Within PET-OMat-S (machine-learned potential), the (101) tetragonal Nb4GaSb2 surface in No. 140 (film thickness 6.7 Å) is found to have a surface energy of 1.54 J m⁻². the (001) monoclinic RuBiO4 surface in No. 14 (film thickness 7.3 Å) was studied in DFT (LDA), where its conduction band minimum below the vacuum level equals 5.19 eV. Within DFT (LDA), Hf5W in Cmmm is found to have an electronic DOS in a window of about ±0.4 eV centered on the Fermi energy of 1.128 states/eV per atom. Within DFT-HSE06, a neutral Mo-on-Hf antisite in HfZrMoIr in F-43m (32-atom cell, from the pure elements) (remark: doubtful: it includes the strain energy of another functional's geometry) is found to have an E_f of 0.66 eV. TaCr2 in Fd-3m was studied in PBEsol+DMFT, where its long-time d-shell moment in the paramagnet (maximum over sites) equals 0.200 μB and its maximum short-time (τ = 0) d-shell moment equals 1.972 μB. Within r2SCAN+SOC, Y substituting for Hf (site 4 of 4) in Hf7C3 in R-3m (1 in 28) is found to have an electronic DOS in a window of about ±0.4 eV centered on the Fermi energy of 0.550 states/eV per atom. Within DFT-HSE06, a substitutional antimony impurity at the germanium site (Sb(Ge)) in cubic Ta6AlGe in No. 200 (1-in-4 replacement) is found to have an electronic DOS in a window of about ±0.4 eV centered on the Fermi energy of 0.838 states/eV per atom. A substitutional chlorine impurity at the sulfur site (Cl(S)) (4-fold site) in monoclinic NaAsS2 in No. 9 (1-in-16 replacement) was studied in MGGAC (remark: doubtful), where its calculated largest Eg near the Fermi energy equals 0.868 eV. In the lab, undoped NaAsS2 (P21/c) shows a band gap of 2.23 eV. Within DFT-PBEsol, Cl substituting for O (4-fold site) in GdCrO3 in Pnma (1 in 24) (remark: not the ground state) is found to have an a of 5.520 Å, a b of 7.688 Å, a c-axis lattice parameter of 5.318 Å, a mean dopant–neighbour distance over the 2 closest atoms of 2.229 Å and a change in average atomic volume of 2.747 %. Within MACE-MPA-0 (machine-learned potential), monoclinic Ni2Co3RuSi4 in No. 10 (remark: doubtful: the cell and its end members may not have kept one structure) is found to have a ΔE_mix vs. Pmma NiCo2Si2 and Pmma NiRu2Si2 of 3.591 meV per atom. Within r2SCAN+D3(BJ), a substitutional selenium impurity at the sulfur site (Se(S)) (site 2 of 5) in triclinic ordered Zr0.6Ti0.4S2 in No. 2 (1-in-20 replacement) is found to have an a of 3.584 Å, a b of 6.852 Å, a c-axis lattice parameter of 13.65 Å, a mean dopant–neighbour distance over the 3 closest atoms of 2.634 Å and a change in average atomic volume of 0.816 %. Neutral interstitial nitrogen (N(i)) in cubic Ta3W5 in No. 229 (calculated in a cell of 32 atoms) was studied in DFT-PBEsol, where its electronic DOS in a window of about ±0.4 eV centered on the Fermi energy equals 0.465 states/eV per atom. monoclinic Sc3CoRh2Pt6 in No. 12 was studied in MACE-MPA-0 (machine-learned potential), where its volume per atom equals 15.7 Å³/atom. A substitutional antimony impurity at the lead site (Sb(Pb)) (site 2 of 3) in orthorhombic ordered PbS0.25Se0.75 in No. 44 (1-in-16 replacement) was studied in DFT-r2SCAN (remark: doubtful), where its substitution energy equals 1.64 eV. Within revTPSS, monoclinic NiAg2Cu2Al5 in No. 8 is found to have a calculated energy gap of 0.00 eV. Within DFT (LDA), the (001) cubic CoAsTe surface in No. 198 (film thickness 5.9 Å) is found to have a conduction band minimum below the vacuum level of 4.63 eV. A (100)-oriented slab of PdAu (t_film ≈ 9 Å, surface ∥ parent {0001}_hex) was studied in DFT-r2SCAN, where its work function Φ equals 5.30 eV. The (100) surface of MnAuZn2 in I-4m2 (4.0 Å film) was studied in PET-OMat-S (machine-learned potential), where its surface energy equals 1.06 J m⁻². Within PET-OMat-S+D3(BJ) (machine-learned potential), rhombohedral BaSrPBr in No. 160 (remark: without LO-TO splitting) is found to have a highest phonon wavenumber at q = 0 (without LO–TO splitting) of 225 1/cm. hexagonal Y3AuZn2Ga3 in No. 189 was studied in DFT-r2SCAN, where its volumetric mass density equals 7.422 g/cm3, its mean NN distance equals 2.763 Å, its a equals 6.999 Å, its c-axis lattice parameter equals 4.239 Å and its average distance d_avg from Ga to the 12 nearest atoms equals 3.041 Å. Hf4Zr2AlAs2 in Amm2 was studied in HISS, where its calculated energy gap equals 0.00 eV. Within DFT-PBEsol, Cs5H4Br in C2/m (remark: doubtful) is found to have an average electron effective mass of 0.97 m_e. Within DSH, monoclinic Ag2AlBS4 in No. 5 is found to have a median photon energy of the optical transitions of 7.592 eV. A sheet of Ge4S6TeSe was studied in r2SCAN+rVV10, where its calculated energy gap equals 0.00 eV. Within DFT-r2SCAN, a substitutional tungsten impurity at the iridium site (W(Ir)) (site 1 of 2) in orthorhombic TaIr in No. 51 (16.7% W doping) is found to have an a of 13.77 Å, a b of 2.945 Å, a c-axis lattice parameter of 4.764 Å, a mean dopant–neighbour distance over the 12 closest atoms of 2.900 Å and a change in average atomic volume of 1.524 %. Within EAM (force field), the (100) B19 TiAu surface (film thickness 4.6 Å) is found to have a surface energy of 1.03 J m⁻². tetragonal Ga2SiSe in No. 122 was studied in DFT-HSE06, where its volumetric mass density equals 4.420 g/cm3, its mean NN distance equals 2.429 Å, its a equals 5.679 Å, its c-axis lattice parameter equals 11.48 Å and its average distance d_avg from Se to the 4 nearest atoms equals 2.556 Å. Within r2SCAN-L, a substitutional bromine impurity at the sulfur site (Br(S)) (3-fold site) in cubic Ta4AlS8 in No. 216 (3.12% Br doping) (remark: doubtful: the cells may differ in a second way, such as a distortion that only some of them made, so their differences needn't come from the stated change) is found to have an electronic DOS in a window of about ±0.4 eV centered on the Fermi energy of 0.293 states/eV per atom. Within DFT-HSE06, a neutral native tin interstitial (Sn(i)) in monoclinic SnGeSe3 in No. 14 (calculated in a cell of 40 atoms) is found to have a calculated largest Eg near the Fermi energy of 0.846 eV and a calculated energy of the lowest unoccupied state relative to the highest occupied state of 0.846 eV. A substitutional cesium impurity at the barium site (Cs(Ba)) (7-fold site) in orthorhombic Ba3VO6 in No. 36 (16.7% Cs doping) was studied in DFT-PBEsol (remark: doubtful: the cells may differ in a second way, such as a distortion that only some of them made, so their differences needn't come from the stated change), where its net magnetic moment of the simulation cell (spin only) equals 1 μB. orthorhombic Cd2Pb3Sn3S8 in No. 25 was studied in PET-OMat-S (machine-learned potential), where its ΔEf equals -0.47 eV atom⁻¹. the (010) orthorhombic SrAu2SnSe4 surface in No. 23 (film thickness 15.8 Å) was studied in SOGGA, where its E_vac − E_VBM equals 5.33 eV.